Computed values

ordered SrZr0.5Ti0.5O3 (P4mm)
functional: PBEsol
average volume per atom: 13.0 Å³/atom

Al2Co (I4/mmm)
functional: PBE
density: 4.847 g cm⁻³
nearest-neighbor distance averaged over all atoms: 2.506 Å
lattice parameter along the a axis: 3.044 Å
lattice constant c: 8.348 Å
average distance from the Co site to its 12 nearest neighbors: 2.660 Å

ordered W0.5Mo0.5N (Pmma)
functional: PBE
largest Mo–ligand distance in the first coordination shell: 2.203 Å

silicon dioxide (SiO2) (Pna2_1)
functional: MACE-MPA-0 (machine-learned potential)
average volume per atom: 15.7 Å³/atom
measured: SiO2 (P3221): volume 13.03 Å³/atom (diffraction)

CuLiS2 (Pnnm)
functional: PET-OMAD-S+D3(BJ) (machine-learned potential)
average volume per atom: 14.5 Å³/atom

MgTe (Fm-3m)
functional: PBE+D4
average volume per atom: 26.2 Å³/atom
measured: MgTe (P63mc): volume 33.00 Å³/atom (diffraction)

ordered Nb0.5Ta0.5N (P-6m2)
functional: PBEsol
DOS near EF (about ±0.4 eV): 0.195 states/eV per atom

Cs2ZrI6 (Fm-3m), -0.8% biaxial strain in the (001) plane
functional: PBE0@PBE
theoretical smallest valence-to-conduction band gap at the same k-point: 3.615 eV